Computed values

We ran r2SCAN+rVV10 on ordered Hf$_{0.5}$Ti$_{0.5}$GeSi (110) [F222, #22] (6.4 Å film) and found that its density of states within about 0.2 eV of the Fermi level is 0.414 states/eV per atom.
When SnPtSSe$_3$ [P3m1, #156] is calculated with rev-vdW-DF2, the density of states within about 0.4 eV of the Fermi level is 0.203 states/eV per atom.
When LaOH [P4/nmm, #129] is calculated with PBE, the formation energy is -2.21 eV/atom.
We ran PBE on the (0001) surface of LiAg2 [P-3m1] (20.4 Å film) and found that its mean distance to the nearest neighbour is 2.762 Å, its distance between the film's outermost nuclei is 18.04 Å and its shortest distance between two atoms is 2.742 Å.
We ran PBE on an atomically thin sheet of lead selenide [Cmcm, #63] (1 layer) and found that its ionization energy is 4.38 eV.
We ran LDA on the point defect V$_{Al}^{×}$ (next to 6 Al and 6 Cu) in eta2-AlCu (30-atom cell) and found that its density of states within about 0.4 eV of the Fermi level is 0.240 states/eV per atom.
When Rb$_2$Zr$_3$OF$_{12}$ [R-3m, #166] is calculated with PBEsol, the lattice constant a is 7.717 Å and the lattice constant c is 29.77 Å. Experiment gives Rb2Zr3OF12 (R-3m) a = 7.719, c = 29.63 Å (diffraction).
We ran PBE on vacancy-ordered double perovskite cesium tin(IV) chloride [Fm-3m, #225] and found that its lattice constant a is 10.71 Å. Experiment gives it a = 10.381 Å (cubic).
We ran PBE on a neutral Cd vacancy (next to 4 Te) in Cd3SeTe2 [P63mc] (36-atom cell) (remark: doubtful: the moment doesn't fit the electron count, so bands are partly filled on this k-mesh) and found that its net spin moment of the cell is 0.586 μB and its largest spin moment on one atom is 0.062 μB.
We ran HSE06@PBE on cesium fluorosilicate (110) [Fm-3m, #225] (6.3 Å film) and found that its electron affinity is 1.17 eV.
We ran PBEsol on Ruddlesden-Popper barium orthoplumbate [I4/mmm, #139] and found that its volume is 17.7 Å³/atom. Measurements on Ba2PbO4 (I4/mmm) find a volume of 17.44 Å³/atom (diffraction).
We ran PBEsol on the point defect V$_{Cu}^{×}$ in sulvanite copper niobium sulfide (32-atom cell, from the pure elements) and found that its formation energy is 1.24 eV.
When the (11-20) surface of CaMn2P2 [P-3m1] (5.6 Å film) is calculated with r2SCAN, the density of states within about 0.2 eV of the Fermi level is 0.549 states/eV per atom, the spin polarisation near the Fermi level is 10.83 % and the largest spin moment on one atom is 3.256 μB.
When YGe$_3$ [Cmcm, #63] is calculated with r2SCAN, the lattice constant a is 4.024 Å, the lattice constant b is 21.10 Å, the lattice constant c is 3.897 Å, the density is 6.160 g/cm³, the mean distance to the nearest neighbour is 2.604 Å and the shortest distance between two atoms is 2.469 Å.
We ran spline MEAM (force field) on fcc titanium (001) (14.2 Å film) and found that its surface energy is 1.51 J/m2. Experiment gives Ti (phase not stated) a mean surface energy of 1.7 J/m² (high temperature, printed temperature unit doubtful).
We ran PBE on tungsten diarsenide (100) [C2/m, #12] (4.0 Å film) and found that its density of states within about 0.2 eV of the Fermi level is 0.601 states/eV per atom.